Calculated properties

## tetragonal TiPd4 (110) (space group I4/m), film 8.7 angstroms in thickness
r²SCAN-L results
calculated band gap: 0.00 eV

## monoclinic CrRu5 (space group Cm), neutral Ru vacancy (site 2 of 5), 36-site supercell, μ_Cr at the Cr-rich limit
HSE06 results
remark: doubtful: it includes the strain energy of another functional's geometry
formation energy: 3.19 eV

## HfZrIrW3 (space group R3m)
MACE-MPA-0 (machine-learned potential) results
Hill-averaged shear modulus GH: 89.31 GPa
VRH Young's modulus: 238.8 GPa
highest phonon frequency at q = 0 for the cell used in the calculation: 186.1 cm⁻¹
Poisson's ratio (Voigt–Reuss–Hill average): 0.337
aggregate compressional wave velocity VP: 4.827 km/s
transverse sound velocity vt of the polycrystalline aggregate: 2.393 km/s

## tetragonal Hf4NiAl (space group P4/mcc), neutral Ni vacancy, 24-atom host supercell
PBEsol results
DOS within ~0.4 eV of EF: 1.172 states/eV per atom

## AgInPtO4 (space group Imma), Ni substituting for Ag, 1 in 4
HSE06 results
remark: doubtful: the moment doesn't fit the electron count, so bands are partly filled on this k-mesh
calculated widest gap in the density of states around EF: 1.416 eV
calculated highest occupied to lowest unoccupied eigenvalue gap: 0.000 eV
total magnetic moment per cell: 1.667 Bohr magnetons
largest local magnetic moment (spin contribution): 1.708 Bohr magnetons

## triclinic Pb2CdS2Se (010) (space group P1), film 4.2 angstroms in thickness
optB88-vdW results
electron affinity (EA): 3.49 eV

## monoclinic AsP3 (space group Pm), atomically thin sheet, number of layers: 1
SCAN+rVV10 results
remark: doubtful
electron affinity (EA): 3.96 eV

## trigonal Bi2S3 (space group P31c)
r2SCAN results
electron effective mass: 0.22 mₑ
observed: Bi2S3 (Pnma): electron mass = 0.76 m_e (polycrystal, 3.4e+19 carriers per cm³, 295 K)

## orthorhombic Hg3STe2 (100) (space group Imm2), film 6.7 angstroms in thickness
optPBE-vdW results
E_vac − E_VBM: 5.37 eV

## trigonal BaLaPd2As2 (space group P-3m1), neutral Pd vacancy, pure-element reservoirs, 24-atom supercell
PBEsol results
formation energy: 1.21 eV

## monoclinic VPtSSe3 (space group Cm)
HSE06+D3(BJ) results
magnetic moment per atom: 0.17 μB per atom

## tetragonal ordered Cd0.25Hg0.375Zn0.375S (space group P-4), Bi incorporated on the Zn sublattice (site 1 of 2), 1 in every 6 substituted
PBEsol results
substitutional energy: 2.47 eV

## monoclinic CaPS3 (space group C2/m), atomically thin sheet, number of layers: 1
HSE06+D3(BJ) results
fraction of incident light absorbed by the unsupported film at 589 nm: 0.000 %
fraction of incident light absorbed by the unsupported film at 193 nm: 14.50 %

## rhombohedral ordered Hf0.5Zr0.25Ti0.25N (11-20) (space group R-3m), film 4.7 angstroms in thickness
r2SCAN results
electron work function: 3.33 eV

## Y4BiTe3 (space group I4/mmm), (100) surface, 9.2 Å film
HSE06 results
calculated band gap: 0.00 eV

## monoclinic ordered Ge0.75Si0.25C (010) (space group Cm), film 13.0 angstroms in thickness
LDA results
remark: doubtful: it includes the strain energy of another functional's geometry
surface energy γ: 1.02 J/m2